DFT results

DFT-PBEsol predicts that GaAl2N3 [P3m1] (-0.5% biaxial strain parallel to (0001)) has a reciprocal of the direction-averaged inverse hole effective mass of 0.707 m₀, a ΔE vs. the undeformed cell of 0.802 meV per atom and an average in-plane stress (tensile positive) of -2.278 GPa.

DFT-PBE gives LaMnO3 [Pm-3m] (at 6 GPa) a magnetization M of 0.7 μ_B/atom.

r2SCAN+rVV10 predicts that TaMoSe3S [P3m1] has a total DOS at the Fermi energy of 0.487 states/eV per atom.

PET-OMat-S (machine-learned potential) gives Ni2ZnPb [Fm-3m] a G_H of 16.11 GPa, a Young's modulus E in the Hill approximation of 46.09 GPa, a c11 of 125.6 GPa, a c12 of 103.3 GPa, a c44 of 20.61 GPa and a ν_VRH of 0.431.

GFN1-xTB (tight binding) predicts that W2SSe3 [P3m1] (+0.5% uniaxial strain along [1-100]) has a volume of 18 Å³ per atom.

PET-OMat-S (machine-learned potential) predicts that Ba2SbVO6 [Fm-3m] has a volume of 14 Å³ per atom.

DFT-PBEsol gives anti-CdCl2-type Cs2O [R-3m] (-0.75% biaxial strain parallel to (0001)) a volume of 33 Å³ per atom. When unstrained Cs2O (R-3m) is measured, the volume is 33.10 Å³/atom (diffraction).

rev-vdW-DF2 predicts that B2NP [P-6m2] has a formation enthalpy of 0.1 eV/atom.

DFT-PBE gives PdPtGaAl [P4mm] (using the PdNiGaAl cell parameters) a mean density of states in a window of roughly ±0.2 eV centred on E_F of 0.352 states/eV per atom and an average band velocity magnitude at E_F of 8.724 10⁵ m/s.

DFT (LDA) gives ScAlO3 [C2/m] an average nearest-neighbor distance at the 4-coordinate Sc site of 2.025 Å.

DFT-PBEsol gives L10 NiFe [P4/mmm] a mean density of states in a window of roughly ±0.2 eV centred on E_F of 0.645 states/eV per atom, an average band velocity magnitude at E_F of 4.606 10⁵ m/s, a spin polarisation near the Fermi level of -43.96 % and a max. atomic spin moment m_s of 2.675 Bohr magnetons. Experimentally, Fe0.5Ni0.5 (alloy, Fm-3m) has an ordered moment of 2.54 μB (single crystal, for Fe, 300 K, disordered, neutron scattering).

MACE-MPA-0 (machine-learned potential) predicts that CdIn2HfO6 [P-6m2] has a lowest zone-centre optic mode frequency (negative when imaginary) of -170.3 cm^-1.

DFT-PBEsol gives ErSc [P-6m2] a mean density of states in a window of roughly ±0.2 eV centred on E_F of 4.920 states/eV per atom, an average band velocity magnitude at E_F of 0.712 10⁵ m/s, a spin polarisation near the Fermi level of -71.75 % and a max. atomic spin moment m_s of 2.400 Bohr magnetons.

SevenNet-0+D3(BJ) (machine-learned potential) gives Al2PSb [P-4m2] (Pm ordered phase, 67% dissimilar pairs) a total-energy difference E − E(ordered R3m) of -11.08 meV per atom.

PET-MAD-S 1.6 (machine-learned potential) gives ZrNbN2 [P4/mmm] a c44 of 48.15 GPa, a ν_VRH of 0.320, an aggregate compressional wave velocity V_P of 6.795 km s⁻¹, a transverse acoustic velocity v_T in polycrystalline form of 3.496 km s⁻¹ and a Debye temperature (elastic) of 516.5 K.

DFT-PBE predicts that ScHf2TaO8 [I-4] (+3% biaxial strain parallel to (001)) has a m_e* of 1.78 m₀.